Simulation summary

indium(II) telluride (InTe), 2D sheet
functional: DFT-PBE
VBM depth below vacuum: 5.41 eV

Mo7 Ti1 in C2/m, -2% uniaxial strain along [001]
functional: DFT-r2SCAN
average volume per atom: 15.6 Å3/atom

N2 Sr2 Zn1 in I4/mmm, +1% biaxial strain in the (100) plane
functional: GLLB-SC
electron effective mass m*: 0.42 m0

Al1 In1 P1 Sb1 in P3m1, -1.6% biaxial strain in the (10-10) plane
functional: DFT-r2SCAN
DOS near EF (about ±0.2 eV): 0.024 states/eV per atom
strain energy: 5.362 meV per atom
average in-plane stress (tensile positive): -2.000 GPa

Pt1 S4 Sn1, 2D sheet, +3% uniaxial strain along a shortest lattice vector, other dimensions held
functional: DFT-PBEsol
conduction band minimum below the vacuum level: 4.92 eV

Cl8 Hf1 Sn1 in P2
functional: DFT (LDA)
remark: doubtful
hole eff. mass (directional harmonic avg.): 1.542 m0

tantalum(V) oxide (Ta2O5) in Pmm2, -1% biaxial strain in the (001) plane
functional: DFT-r2SCAN
electron effective mass m*: 0.59 m0

Mo5 Ta1 in P2/m
functional: EAM (force field)
average volume per atom: 15.9 Å3/atom

Au1 Zn3 in P-6m2
functional: WC
DOS near EF (about ±0.2 eV): 0.213 states/eV per atom
G_VRH: 44.72 GPa
Young's modulus (Voigt–Reuss–Hill average): 119.9 GPa
elastic modulus C11: 170.3 GPa
elastic modulus C12: 107.4 GPa
elastic modulus C13: 86.13 GPa

antiperovskite Mn3PdN, no spin
functional: DFT-r2SCAN
remark: doubtful: it includes the strain energy of another functional's geometry
energy relative to the FM-initialized state: 1132 meV per Mn atom

C1 Ge3 in P63mc
functional: MACE-MPA-0 (machine-learned potential)
average volume per atom: 16.9 Å3/atom

Ca1 Li1 P1 in P-62m, +2% biaxial strain in the (0001) plane, other dimensions held
functional: rSCAN
hole eff. mass (directional harmonic avg.): 0.356 m0

Li1 Na1 O6 Ta2 in Pmm2
functional: r2SCAN+rVV10
remark: doubtful
hole eff. mass (directional harmonic avg.): 1.702 m0

Sb2 Se1 Te2, 2D sheet
functional: DFT (LDA)
remark: doubtful
conduction band minimum below the vacuum level: 4.75 eV

Ag1 O6 Sb1 Zn3 in R-3c
functional: DFT-PBE
calculated VBM–CBM gap: 0.30 eV

Al1 Bi1 O6 Sc2 in R3
functional: LAK
remark: doubtful: it includes the strain energy of another functional's geometry
ΔHf: -2.99 eV/atom

C5 Hf1 Nb2 Ta2 in P1, P1 order
functional: DFT-PBEsol
density: 11.66 g/cm3
mean nearest-neighbour (NN) spacing: 2.216 Å
cell length a: 5.479 Å
b lattice parameter: 5.481 Å
lattice constant c: 8.366 Å

L10 FeNi in P4/mmm
functional: EAM (force field)
average volume per atom: 10.3 Å3/atom
experiment: volume 11.49 Å³/atom (diffraction)

Cd2 Se1 Te1 in P3m1
functional: MACE-MPA-0 (machine-learned potential)
lowest optical phonon frequency at Γ (imaginary shown as negative): 31.19 cm^-1

TlBiS2 in R-3m, -2.4% uniaxial strain along [11-20]
functional: DFT-PBEsol
average volume per atom: 25.9 Å3/atom
experiment: unstrained TlBiS2 (R-3m): volume 26.59 Å³/atom (295 K, diffraction)

layered perovskite Sr2MoO4 in I4/mmm, at 2 GPa
functional: LAK
DOS near EF (about ±0.2 eV): 0.321 states/eV per atom

Ge4 Se3 Te1 in Pm, -3% biaxial strain in the (001) plane
functional: r2SCAN+rVV10
remark: doubtful: two programs disagree under rev-vdW-DF2
lattice constant c: 11.30 Å
maximum first-shell bond length around germanium: 2.790 Å
strain component in the direction normal to (001): 1.389 %

Nb3AsP2 in Cm, Cm order with 42% unlike pairs
functional: PET-OMAD-S (machine-learned potential)
ΔHf: -0.98 eV/atom

Ge2Bi2Te5 in Cm, -2% biaxial strain in the (100) plane
functional: DFT-PBE
maximum first-shell bond length around tellurium: 3.491 Å
strain component in the direction normal to (100): 1.050 %

palladium monoxide (PdO) in F-43m
functional: DFT-PBE
remark: doubtful: a missing or small moment may come from starting with too little spin, or none
ΔHf: 0.20 eV/atom
experiment: PdO (P42/mmc): formation enthalpy -0.598 eV/atom (298 K)

Al2 As4 Ga3 N1 in R3m
functional: MACE-MPA-0 (machine-learned potential)
remark: without LO-TO splitting
highest-frequency Γ mode without LO–TO splitting: 519 cm^-1

Ca1 Fe4 Hg1 O8 in R3m
functional: PET-OMat-S (machine-learned potential)
bulk modulus B0: 123 GPa

ScInAl2As4 in I4/mmm
functional: DFT (LDA)
DOS near EF (about ±0.2 eV): 0.408 states/eV per atom

Ba2 Fe1 Hg1 S4 in P4/mmm, +0.5% biaxial strain in the (110) plane
functional: DFT-PBEsol
cell length a: 4.546 Å
lattice constant c: 10.64 Å
density: 4.979 g/cm3
mean nearest-neighbour (NN) spacing: 2.517 Å
shortest bond length from S to its first coordination sphere: 2.273 Å
maximum first-shell bond length around sulfur: 2.364 Å

Mg1 S1 Sn1 Te1 in R3m, -1.5% biaxial strain in the (0001) plane
functional: r2SCAN+rVV10
average volume per atom: 25.2 Å3/atom

Ir1 Ni2 Si6 in P-3m1
functional: DFT-PBE
remark: doubtful
DOS near EF (about ±0.2 eV): 0.276 states/eV per atom

Hf1 N4 Ti1 V2 in P2/m
functional: SevenNet-l3i5 (machine-learned potential)
average volume per atom: 9.7 Å3/atom